At the DFT-HSE06 level, a neutral Ag-on-Na antisite (site 2 of 2) in Na₂AgPbCl₆ (sodium silver lead chloride) (R3, No. 146) (30-atom cell) shows a density of electronic states g(E) within roughly 0.4 eV on either side of the Fermi level of 0.221 states/eV per atom.
According to optB86b-vdW, iron monoaluminide (Pm3̄m, No. 221) has a density of electronic states g(E) within roughly 0.4 eV on either side of the Fermi level of 1.418 states/eV per atom and a largest local magnetic moment (spin contribution) of 0.000 Bohr magnetons. Measurements on it find an ordered moment of 0 μB (for Fe).
According to DFT-HSE06, HfZr₃C₂N₂ (C2/m, No. 12) has a density of electronic states g(E) within roughly 0.4 eV on either side of the Fermi level of 0.231 states/eV per atom.
According to optB88-vdW, a substitutional Al impurity at the Ni site (site 2 of 4) in intermetallic Ni₇Zn₃ (C2/m, No. 12) (14.3% Al) has a density of electronic states g(E) within roughly 0.4 eV on either side of the Fermi level of 0.849 states/eV per atom, a total magnetization of the cell of 0.002 Bohr magnetons and a largest local magnetic moment (spin contribution) of 0.001 Bohr magnetons.